Simulation summary

ZnSrBaTeO6 (No. 216) by LDA+U (remark: without LO-TO splitting) -> highest zone-center phonon frequency 754 cm-1
SnGe3STe3 (No. 6) by MACE-MPA-0 (machine-learned potential) (remark: without LO-TO splitting) -> highest zone-center phonon frequency 205 cm-1
Mn2TiS6 (No. 164) by rVV10 (remark: without LO-TO splitting) -> highest zone-center phonon frequency 375 cm-1
YLaMg (No. 107) by PBEsol (remark: without LO-TO splitting) -> highest zone-center phonon frequency 219 cm-1
NaCl-type ScSe by LDA (remark: without LO-TO splitting) -> highest zone-center phonon frequency 256 cm-1
VPd3Se4 (P-43m) by HSE06 (remark: without LO-TO splitting) -> highest zone-center phonon frequency 355 cm-1
ZrHfSe2Te2 (No. 164) by optB88-vdW (remark: without LO-TO splitting) -> highest zone-center phonon frequency 221 cm-1
BeZn3S4 (I-42m) by r2SCAN (remark: without LO-TO splitting) -> highest zone-center phonon frequency 515 cm-1
Al3PAs2 (No. 44), under biaxial strain of -1.5% in the (001) plane by r2SCAN (remark: without LO-TO splitting) -> highest zone-center phonon frequency 431 cm-1
Hf2P2Se (P-3m1) by AM05 (remark: without LO-TO splitting) -> highest zone-center phonon frequency 340 cm-1
CuI (No. 12) by rVV10 (remark: without LO-TO splitting) -> highest zone-center phonon frequency 228 cm-1; vs expt.: CuI (F-43m): highest zone-centre phonon 133 cm⁻¹ (single crystal, 80 K, Raman)
LiZrSe2 (P-3m1), +0.75% uniaxial strain along [0001] by HSEsol (remark: without LO-TO splitting) -> highest zone-center phonon frequency 330 cm-1